Computed values

CdMnCl4, sheet, +1% uniaxial strain in its plane, at right angles to a shortest lattice vector
functional: DFT-PBE
remark: doubtful
hole mass (harmonic mean over directions): 1.422 m_e

trigonal SrCaSb4O12 (P-31m, trigonal)
functional: MACE-MPA-0 (machine-learned potential)
shear modulus (Hill average): 49.90 GPa
Young's modulus (Hill average): 127.3 GPa
elastic constant C11: 227.4 GPa
elastic constant C12: 98.51 GPa
elastic constant C13: 43.86 GPa
elastic constant C33: 106.7 GPa

SnSi5 (Imm2), at 0.5 GPa
functional: DFT-PBEsol
longest distance from Sn to its first shell of neighbours: 2.585 Å
change in volume: -0.599 %

tetragonal Co2HfSi2 (I4/mmm, tetragonal), (001) biaxial strain, ε = +1.6%
functional: DFT-PBE
volume: 13.6 Å³/atom

monoclinic MoCrSb4 (P2/m, monoclinic), (001) biaxial strain, ε = -1.5%
functional: PET-OMat-S (machine-learned potential)
energy relative to the unstrained cell: 4.346 meV/atom
mean in-plane stress, positive in tension: -2.052 GPa

orthorhombic SrPbTi2O6 (Pmm2, orthorhombic), 12 GPa
functional: DFT-PBE
volume: 11.7 Å³/atom

chalcopyrite lithium indium telluride (I-42d, tetragonal), +4.5% (001) biaxial strain, out-of-plane dimension fixed
functional: DFT-PBEsol
remark: without LO-TO splitting
top optical phonon: 268 cm-1

simple cubic antimony
functional: DFT-PBE
remark: doubtful
density of states within about 0.4 eV of the Fermi level: 0.511 states/eV per atom

tetragonal gadolinium cuprate (I4/mmm, tetragonal), using the Pr2CuO4 cell parameters
functional: PW91
largest spin moment on one atom: 6.883 μB

trigonal In4TeSeS2 (P3m1, trigonal), (0001) biaxial strain, ε = +1.5%
functional: revTPSS
calculated band gap: 0.22 eV

rhombohedral InGa2AlSe6 (R3, rhombohedral)
functional: DFT (LDA)
remark: doubtful: it includes the strain energy of another functional's geometry
energy of formation: -0.52 eV/atom

orthorhombic potassium chromate (Cmcm, orthorhombic)
functional: DFT-PBEsol
volume: 17.7 Å³/atom
experiment: K2CrO4 (Pnma): volume 16.84 Å³/atom (diffraction)